Computed values

HfTi2Fe in P4/mmm, No. 123; LDA; density of states within about 0.2 eV of the Fermi energy: 1.070 states/eV per atom; Fermi-surface average of vF: 2.999 10⁵ m/s
cubic perovskite LiTaO3; r²SCAN; mean atomic volume: 12.1 Å³ per atom; vs expt.: LiTaO3 (R3c): volume 10.56 Å³/atom (diffraction)
PdCd in P-6m2, No. 187, with the lattice vectors of AgCd; CHGNet 0.3.0 (machine-learned potential); single-crystal elastic constant C44: 0.42 GPa; νH: 0.469; aggregate compressional wave velocity VP: 2.439 km/s; shear sound speed (polycrystalline): 0.591 km/s; θD from the mean sound velocity: 74.46 K
Lu3InS4 in Pm-3m, No. 221; LDA; density of states within about 0.2 eV of the Fermi energy: 0.334 states/eV per atom
Hf2VN3 in P-3m1; GGA-PBE; density of states within about 0.4 eV of the Fermi energy: 0.497 states/eV per atom
ScYAl2N4 in P4/mmm, No. 123, with the lattice vectors of ScInAl2N4; HSEsol; calculated bandgap: 1.39 eV
CdZnSSe in P3m1; GGA-PBEsol; compression modulus: 63 GPa
Ti2Ru4NiAl3 in P4mm, No. 99; GGA-PBEsol; mass density: 7.923 g/cm³; mean NN distance: 2.573 Å; unit-cell edge length a: 3.021 Å; unit-cell parameter c: 14.69 Å; average nearest-neighbor distance at the 14-coordinate Ni site: 2.746 Å
Ga2BAs3 in P3m1; GGA-PBE; unit-cell edge length a: 3.851 Å; unit-cell parameter c: 9.533 Å; mass density: 5.086 g/cm³; mean NN distance: 2.285 Å
Cu2InAlO4 in P-3m1, +1% biaxial strain in the (10-10) plane; PET-OMAD-S+D3(BJ) (machine-learned potential) (remark: without LO-TO splitting); top zone-centre optical mode: 738 cm-1
MgO; GW (G0W0 from PBE); calculated Eg^dir: 7.310 eV; vs expt.: band gap 7.8 eV
10H-ZnS in P63mc; GGA-PBE; mean atomic volume: 20.0 Å³ per atom; vs expt.: volume 19.76 Å³/atom (10-layer polytype, diffraction)
CaCu5 in P6/mmm, No. 191, (0001) biaxial strain, ε = +1%; r²SCAN; lattice strain Δd/d0 of the (0001) planes: -0.952 %
MgZn7O8 in Pm, No. 6; HSE; calculated bandgap: 2.65 eV
Si5C2Ge3 in I-4m2; GGA-PBEsol; density of states within about 0.2 eV of the Fermi energy: 0.090 states/eV per atom
TiMoSi2 in Pmm2, No. 25; PET-OMat-S (machine-learned potential) (remark: without LO-TO splitting); top zone-centre optical mode: 426 cm-1
BaPbSn2O6 in Amm2, No. 38; GW (G0W0 from PBE); calculated Eg^dir: 2.389 eV
Sb2S2Te in I4/mmm, at 2 GPa; PBE+D3; mean atomic volume: 25.1 Å³ per atom
Sc2AlGaN4 in Cm, No. 8; LDA (remark: doubtful: it includes the strain energy of another functional's geometry); formation energy from the elements: -1.62 eV atom⁻¹
LiGaC in F-43m; PET-OMAD-S (machine-learned potential); formation energy from the elements: 0.11 eV atom⁻¹
In3Al5N8 in P3m1, No. 156, strained +1.5% in shear between [1-100] and [0001]; PBE0@PBE; calculated bandgap: 2.12 eV
Sc2InGa3N6 in Pm; PET-OMat-S (machine-learned potential); lowest optical phonon frequency at Γ (imaginary shown as negative): 41.77 cm-1
NiVOF5 in P32, No. 145; PBE+U; mean atomic volume: 13.1 Å³ per atom
B2NP in P-6m2, No. 187; rev-vdW-DF2 (remark: without LO-TO splitting); top zone-centre optical mode: 1338 cm-1